Calculated properties

crystal	space group	system	experiment	theory	remark	theoretical Eg (direct) [eV]
HfTeSe	C2/m, no. 12	-	-	HSEsol	-	0.534
orthorhombic tridymite (SiO2)	C222_1, no. 20	at 4.5 GPa	SiO2 (P42/mnm) at ambient pressure: optical gap 8.75 eV (single crystal, 290 K, optical absorption threshold)	hybrid DFT (HSE06)	-	7.775
GaCl2I	C2/m, no. 12	-	-	r2SCAN+rVV10	doubtful: it relaxed to a cell whose proportions differ from the given one's by over 8%	3.468
AuScCa2O6	Fm-3m, no. 225	-	-	hybrid DFT (HSE06)	-	3.558